Simulation summary

[PBE+U] trigonal LiCoCrF6 in P-31c: highest spin magnetic moment among all atomic sites = 2.940 Bohr magnetons
[mBJ] rhombohedral TiYSc2O6 in R32, pressure: 15 GPa: highest spin magnetic moment among all atomic sites = 0.865 Bohr magnetons
[RPBE] Fe2SeTe, sheet: highest spin magnetic moment among all atomic sites = 1.789 Bohr magnetons
[DFT (r2SCAN)] cubic MnGa in Pm-3m, with the lattice vectors of MnNi: highest spin magnetic moment among all atomic sites = 3.038 Bohr magnetons
[PBE+U] orthorhombic BaMnF4 in Cmc2_1: highest spin magnetic moment among all atomic sites = 4.660 Bohr magnetons; vs measured: ordered moment 4.8 μB (for Mn, neutron diffraction)
[DFT (r2SCAN)] rhombohedral La2FeAlO6 in R-3 (remark: not the ground state): highest spin magnetic moment among all atomic sites = 4.105 Bohr magnetons
[PBE+U] PbV2SnO7 in Ima2: highest spin magnetic moment among all atomic sites = 1.910 Bohr magnetons
[DFT (LDA)] trigonal Li2MnO2 in P-3m1, +1.5% uniaxial deformation along [0001]: highest spin magnetic moment among all atomic sites = 4.286 Bohr magnetons
[PBE0] monoclinic VBrCl in Cm, pressure: 0.5 GPa (remark: doubtful: differences from other cells or methods may come from unequal k-meshes, smearings or other settings): highest spin magnetic moment among all atomic sites = 2.453 Bohr magnetons
[PBE+U] orthorhombic NiSn2O5 in Cmcm: highest spin magnetic moment among all atomic sites = 1.800 Bohr magnetons
[PBE+U] orthorhombic LaCoSi2O7 in Cmme: highest spin magnetic moment among all atomic sites = 1.990 Bohr magnetons
[DFT (r2SCAN)] monoclinic Mn11HgO16 in C2: highest spin magnetic moment among all atomic sites = 4.440 Bohr magnetons
[DFT-PBE] cubic LaMn4Bi12 in Im-3: highest spin magnetic moment among all atomic sites = 3.290 Bohr magnetons
[hybrid DFT (HSE06)] cubic GeFe2O4 in Fd-3m: highest spin magnetic moment among all atomic sites = 3.494 Bohr magnetons; vs measured: ordered moment 4.05 μB (for Fe, 1.8 K, neutron powder diffraction)
[DFT-PBE] Na2CeTe2F in Cmmm: highest spin magnetic moment among all atomic sites = 0.998 Bohr magnetons
[PBE+U] monoclinic Pb2Fe3O5 in P2/m: highest spin magnetic moment among all atomic sites = 3.710 Bohr magnetons
[SCAN] tetragonal MnTe in I-4m2: highest spin magnetic moment among all atomic sites = 4.324 Bohr magnetons; vs measured: MnTe (NiAs type, P63/mmc): ordered moment 5 μB (for Mn)
[PBE+U] spinel MnFe2O4: highest spin magnetic moment among all atomic sites = 4.323 Bohr magnetons; vs measured: ordered moment 4.6 μB (spinel, for Mn, 4.2 K, tetrahedral A site, neutron diffraction)
[PBE+U] orthorhombic Y2MnO4 in Cmce: highest spin magnetic moment among all atomic sites = 4.540 Bohr magnetons
[PBE+U] VNbO4 in Pmma, spins ferromagnetic: highest spin magnetic moment among all atomic sites = 1.719 Bohr magnetons
[DFT-PBE] hexagonal Mn2PCl in P-6m2, with the lattice vectors of Mn2AsCl: highest spin magnetic moment among all atomic sites = 3.833 Bohr magnetons
[DFT (r2SCAN)] orthorhombic LiFePO4 in Pnma (remark: not the ground state): highest spin magnetic moment among all atomic sites = 3.663 Bohr magnetons; vs measured: ordered moment 3.93 μB (olivine, single crystal, for Fe, 10 K, single-crystal neutron diffraction)
[DFT-PBE] cubic VS2 in Pa-3, ε_biax = +2% in the (001) plane: highest spin magnetic moment among all atomic sites = 1.527 Bohr magnetons
[WC] Cr2O3 in R-3c, +2% biaxial strain in the (10-10) plane: highest spin magnetic moment among all atomic sites = 2.658 Bohr magnetons; vs measured: unstrained Cr2O3 (R-3c): ordered moment 2.8 μB (for Cr, 4.2 K)
[PBEsol+U] orthorhombic K2CoF4 in Fmmm: highest spin magnetic moment among all atomic sites = 2.734 Bohr magnetons
[DFT (LDA)] yavapaiite-type BaMoP2O8, ε_biax = -1% in the (001) plane: highest spin magnetic moment among all atomic sites = 1.553 Bohr magnetons; vs measured: unstrained BaMoP2O8 (monoclinic yavapaiite-type, C2/m): ordered moment 1.42 μB (for Mo, 1.5 K, neutron powder diffraction)
[DFT-PBEsol] H12CrN4Cl2I in C2/m: highest spin magnetic moment among all atomic sites = 2.842 Bohr magnetons
[DFT-PBE] orthorhombic HfMn6Ga4Al2 in Immm: highest spin magnetic moment among all atomic sites = 1.680 Bohr magnetons
[PBE+U] NiPS3, sheet (remark: not the ground state): highest spin magnetic moment among all atomic sites = 1.433 Bohr magnetons
[DFT (r2SCAN)] orthorhombic RbFeCrF6 in Imma: highest spin magnetic moment among all atomic sites = 3.730 Bohr magnetons
[DFT-PBE] CoNiF4 in Cmmm, +3.6% biaxial strain in the (001) plane, other dimensions held: highest spin magnetic moment among all atomic sites = 2.536 Bohr magnetons, direction-averaged in-plane stress σ_ip (positive for tension) = 6.182 GPa
[HSEsol] hexagonal WReSe4 in P-6m2, pressure: 2 GPa: highest spin magnetic moment among all atomic sites = 0.714 Bohr magnetons